Simulation summary

Na₂(NH₃)₂B₁₂H₁₂ in P3̄m1, no. 164, free holes
functional: HSE06 + SOC
remark: The holes are so heavy that they may hop rather than move in bands, which the calculation assumes
S (600 K, doping 1e+18 cm⁻³): 868 μV K⁻¹
S (600 K, doping 1e+19 cm⁻³): 670 μV K⁻¹
S (600 K, doping 1e+20 cm⁻³): 472 μV K⁻¹
S (600 K, doping 1e+21 cm⁻³): 274 μV K⁻¹

TiW in Fd-3m, Ti 2p core level, reference: titanium, in space group 194
functional: DFT-r2SCAN
chemical shift of the core level: -0.37 eV
screening correction to the initial-state core-level shift: 0.26 eV

YIr₂Al₅ in Immm, no. 71
functional: DFT-r2SCAN
EFG tensor eigenvalue Vzz for Ir: 7.10 ×10²¹ V/m²
EFG asymmetry parameter η at the Ir site: 0.82
Ir quadrupolar coupling constant CQ (absolute value): 140 MHz
highest NQR transition frequency for Ir: 77.5 MHz

AuAlSe₂ in P4₂/m, no. 84, negative charge carriers (e⁻)
functional: HSE06 + SOC
S (600 K, doping 1e+18 cm⁻³): -658 μV K⁻¹
S (600 K, doping 1e+19 cm⁻³): -460 μV K⁻¹
S (600 K, doping 1e+20 cm⁻³): -268 μV K⁻¹
S (600 K, doping 1e+21 cm⁻³): -108 μV K⁻¹

CoNiPdPt in I4̄m2, no. 119
functional: r²SCAN + SOC
m_orb(Ni) for M ∥ c: 0.048 Bohr magnetons
m_orb(Pd) for M ∥ c: -0.009 Bohr magnetons
m_orb(Pt) for M ∥ c: 0.142 Bohr magnetons
orbital moment μL of Ni for spins parallel to the a axis: 0.040 Bohr magnetons

IrCu₂Zn₆ in P3̄m1, no. 164
functional: DFT-r2SCAN
EFG tensor eigenvalue Vzz for Ir: -9.98 ×10²¹ V/m²
EFG asymmetry parameter η at the Ir site: 0.00
Ir quadrupolar coupling constant CQ (absolute value): 197 MHz
highest NQR transition frequency for Ir: 98.5 MHz

cubic InSb(110) grown on orthorhombic BiInO₃(100)
functional: r²SCAN+rVV10 with HSE06 band edges
remark: this method missed its lab check
barrier height for electrons going from BiInO₃ to InSb: -1.41 eV

Sr₆Ga₅ in Immm, no. 71
functional: DFT-r2SCAN
AU: 0.43

CuAs₃O₈ in C2/m, no. 12
functional: HSE06 + SOC
ratio of electrical conductivity to relaxation time at 600 K without doping: 0.0015 ×10¹⁸ per Ω m s
ratio of electrical conductivity to relaxation time at 900 K without doping: 0.052 ×10¹⁸ per Ω m s

rock-salt BaO in Fm-3m, C on O's site
functional: r²SCAN with HSE06 band edges
remark: further charges may be stable
zero-phonon energy for hole capture at a centre of charge +2: 1.70 eV
relaxation energy for hole capture in charge state +2: 0.83 eV
average vibrational quantum for hole capture by a center of charge +2: 107 meV
lower bound on the HR factor for hole capture at charge +2: 7.8
classical hole capture barrier (q = +2): 0.22 eV
peak emission energy Eem for hole capture at charge +2 (if radiative): 0.86 eV

InCrSe₂ in R3m, no. 160
functional: r²SCAN + SOC
magnetic anisotropy energy density: 0.23 MJ/m³
magnetocrystalline anisotropy (MCA): 0.13 meV per magnetic atom
μ₀H_K: 1.5 T
hardness parameter κ: 1.39
upper limit of the energy product: 30 kJ/m³

ordered W₀.₅Mo₀.₅Se₁.₅S₀.₅ in P6̄m2, no. 187, negative charge carriers (e⁻)
functional: r²SCAN + SOC
remark: The undoped crystal's own electrons and holes change the coefficient by 10 μV/K or more up to 10¹⁸ per cm³ at 600 K and up to 10¹⁹ at 900 K, and the second set's often at heavier doping and lower temperature too. Those values hang on the gap, and on giving electrons and holes the same relaxation time. r2SCAN usually makes a gap too narrow. HSE06 gives these bands a gap of 0.79 eV
highest power factor normalised by the relaxation time at 300 K: 4.8 ×10¹⁰ W/(m K² s)
highest power factor normalised by the relaxation time at 600 K: 16 ×10¹⁰ W/(m K² s)
highest power factor normalised by the relaxation time at 900 K: 27 ×10¹⁰ W/(m K² s)

beta-HfNBr
functional: r²SCAN + SOC
thermoelectric power of the undoped crystal at 900 K with density-of-states scattering: -183 μV K⁻¹

TiFeCo₂Ir₂Al₂ in P4̄m2, no. 115
functional: DFT-r2SCAN
Ir quadrupolar coupling constant CQ (absolute value): 102 MHz
highest NQR transition frequency for Ir: 58.2 MHz

SrAg2AsS4 in I222
functional: DFT-r2SCAN
NN As–S separation: 2.33 angstrom
NN Ag–S separation: 2.48 angstrom
NN Sr–S separation: 3.17 angstrom

NaGaSbH in P3m1, no. 156
functional: r²SCAN shifted to the HSE06 gap
photon energy hν at the 10 per micron onset of direct absorption: 2.62 eV

BeAl₂SiN₄ in I4̄2m, no. 121
functional: DFT-r2SCAN
remark: signs depend on the cell's orientation
electronic contribution to the electro-optic coefficient r41: 0.14 pm/V
electronic contribution to the electro-optic coefficient r63: 0.14 pm/V

Ag₂AuPSe₄ in I4̄, no. 82
functional: r²SCAN+rVV10
EFG tensor eigenvalue Vzz for Au: -3.93 ×10²¹ V/m²
EFG asymmetry parameter η at the Au site: 0.00
Au quadrupolar coupling constant CQ (absolute value): 52.0 MHz
highest NQR transition frequency for Au: 26.0 MHz

Sc₅IrAu₄ in P4/mmm, no. 123
functional: DFT-r2SCAN
EFG tensor eigenvalue Vzz for Ir: -1.97 ×10²¹ V/m²
EFG asymmetry parameter η at the Ir site: 0.00
Ir quadrupolar coupling constant CQ (absolute value): 38.8 MHz
highest NQR transition frequency for Ir: 19.4 MHz

rock-salt EuS in Fm-3m
functional: r²SCAN+U
Curie temperature TC: 31 K
mean-field estimate of the ordering temperature: 42 K
Curie-Weiss temperature θCW: 42 K
magnon bandwidth: 5.3 meV
spin wave stiffness parameter Dsw: 6.8 meV Å²
exchange stiffness: 0.38 pJ/m
experiment: Curie temperature 16.7 K, Curie-Weiss temperature 19 K

rhombohedral LaAlO₃, defect pair of an Al vacancy and a H interstitial
functional: DFT-HSE06
remark: the host may rearrange around v_Al–H_i(+2); a level of v_Al–H_i may be missing; shallow levels aren't counted
most positive stable charge state: 2 e

Pd₂In₂O₇ in Fd3̄m, no. 227, free holes
functional: HSE06 + SOC
highest power factor normalised by the relaxation time at 300 K: 18 ×10¹⁰ W/(m K² s)
highest power factor normalised by the relaxation time at 600 K: 37 ×10¹⁰ W/(m K² s)
highest power factor normalised by the relaxation time at 900 K: 44 ×10¹⁰ W/(m K² s)

Ca₂Au₂Ga in Immm, no. 71
functional: DFT-r2SCAN
EFG tensor eigenvalue Vzz for Au: 26.4 ×10²¹ V/m²
EFG asymmetry parameter η at the Au site: 0.28

AgRuTeO6 in P-31c
functional: r²SCAN + SOC
magnetic anisotropy energy density: 0.55 MJ/m³
magnetocrystalline anisotropy (MCA): 0.40 meV per magnetic atom